{"compound": "Ti4N3", "space_group": "Cmmm, no. 65", "system": "-0.75% [010] uniaxial strain", "method": "MACE-MPA-0 (machine-learned potential)", "average volume per atom [Å3/atom]": 10.8}
{"compound": "ordered CdSe0.5Te0.5", "space_group": "I-42d, no. 122", "method": "r2SCAN meta-GGA", "enthalpy of formation [eV per atom]": -0.66}
{"compound": "RhIr2Al3", "space_group": "P4/mmm, no. 123", "system": "lattice parameters set to RhNi2Al3 values", "method": "vdW-DF-C09", "mean density of states in a window of roughly ±0.2 eV centred on E_F [states/eV per atom]": 0.196}
{"compound": "TiNbRh4Al2", "space_group": "Pmm2, no. 25", "method": "r2SCAN meta-GGA", "intrinsic resistivity at 300 K [μΩ cm]": 101.0}
{"compound": "SnPbZn2SeTe3", "space_group": "Pm, no. 6", "method": "DFT (PBEsol)", "enthalpy of formation [eV per atom]": -0.32}
{"compound": "ScInCdSe3", "space_group": "Cmcm", "method": "r2SCAN0", "remark": "doubtful: this method may have relaxed the cell to another structure than the given one", "computed lowest direct band-gap energy E_dir [eV]": 2.860}
{"compound": "ScTiAl6", "space_group": "P-6m2", "method": "r2SCAN+D3(BJ)", "average volume per atom [Å3/atom]": 16.0}
{"compound": "MgZn4Se4Te", "space_group": "Imm2", "method": "PET-MAD-S 1.6 (machine-learned potential)", "enthalpy of formation [eV per atom]": -0.92}
{"compound": "La2VAsO8", "space_group": "I-4m2, no. 119", "method": "PET-OMAD-S (machine-learned potential)", "average lattice thermal conductivity at room temperature [W m-1 K-1]": 2.928, "κ_L (⊥ c, 300 K) [W m-1 K-1]": 2.122, "κ_L,c(300 K) [W m-1 K-1]": 4.538, "average lattice thermal conductivity of the isotopically pure crystal at room temperature [W m-1 K-1]": 2.931}
{"compound": "IrRhPt10", "space_group": "I4/mmm, no. 139", "system": "-1.5% (001) biaxial strain", "method": "r2SCAN meta-GGA", "frequency of the lowest Γ-point optical mode (negative values denote imaginary frequencies) [cm-1]": 44.40}
{"compound": "TiAg3", "space_group": "P63/mmc, no. 194", "system": "+2% (0001) biaxial strain", "method": "HSE06 hybrid DFT", "remark": "doubtful", "average volume per atom [Å3/atom]": 18.2}
{"compound": "Hf3Sn", "space_group": "Pm-3n, no. 223", "system": "lattice parameters set to Nb3Sn values", "method": "HSE06 hybrid DFT", "mean density of states in a window of roughly ±0.2 eV centred on E_F [states/eV per atom]": 0.824}
{"compound": "In2Te", "space_group": "C2/m, no. 12", "system": "-4.5% biaxial (001) strain at constant perpendicular cell length", "method": "DFT (PBEsol)", "mean nearest-neighbour distance [angstrom]": 2.941, "shortest In–neighbor distance in the first coordination shell [angstrom]": 2.941, "longest center-to-vertex distance in the In coordination polyhedron [angstrom]": 3.451}
{"compound": "alpha-Bi2SeO5", "space_group": "Aem2, no. 39", "system": "+4.5% (001) biaxial strain", "method": "rVV10", "remark": "without LO-TO splitting", "highest Γ-point phonon frequency [cm-1]": 740}
{"compound": "Tl2H2TeSe", "space_group": "P-1", "method": "PBEsol+D3(BJ)", "computed bandgap energy [eV]": 0.45}
{"compound": "Sn2Ge3S2Se3", "space_group": "R3m", "system": "at 2 GPa", "method": "HSE06 hybrid DFT", "computed bandgap energy [eV]": 0.21}
{"compound": "TaIr2Ga", "space_group": "I4/mmm, no. 139", "method": "r2SCAN+SOC", "enthalpy of formation [eV per atom]": -0.65}
{"compound": "CsNaNb2O6", "space_group": "Pm, no. 6", "method": "HSE06 hybrid DFT", "computed bandgap energy [eV]": 3.16}
{"compound": "TiPd2", "space_group": "Immm, no. 71", "method": "r2SCAN meta-GGA", "average volume per atom [Å3/atom]": 15.2}
{"compound": "K2CdSnS4", "space_group": "I-42m, no. 121", "system": "+1% (110) biaxial strain", "method": "PET-MAD-S 1.6 (machine-learned potential)", "average volume per atom [Å3/atom]": 25.9}
{"compound": "Sc3AlO", "space_group": "P63/mmc, no. 194", "method": "HSE06 hybrid DFT", "C33 [GPa]": 207.1, "C44 [GPa]": 60.17, "ν (Hill average)": 0.212, "polycrystalline longitudinal sound velocity [km/s]": 7.432, "polycrystalline shear wave velocity [km/s]": 4.493, "elastic-constant Debye temperature T_D [K]": 574.1}
{"compound": "Ag3Tl2BiO6", "space_group": "C2/m, no. 12", "method": "mBEEF", "electron effective mass m* [m_0]": 1.23}
{"compound": "Ru2RhAl3", "space_group": "P4/mmm", "method": "AM05", "average volume per atom [Å3/atom]": 13.2}
{"compound": "wurtzite CdTe", "space_group": "P63mc, no. 186", "system": "+1% [0001] uniaxial strain, lateral dimensions fixed", "method": "sX-LDA", "computed lowest direct band-gap energy E_dir [eV]": 1.300, "strain energy [meV/atom]": 0.460, "uniaxial stress σ (positive in tension) [GPa]": 0.720, "measured": "CdTe (P63mc): band gap 1.47 eV (film, UV-Vis absorption)"}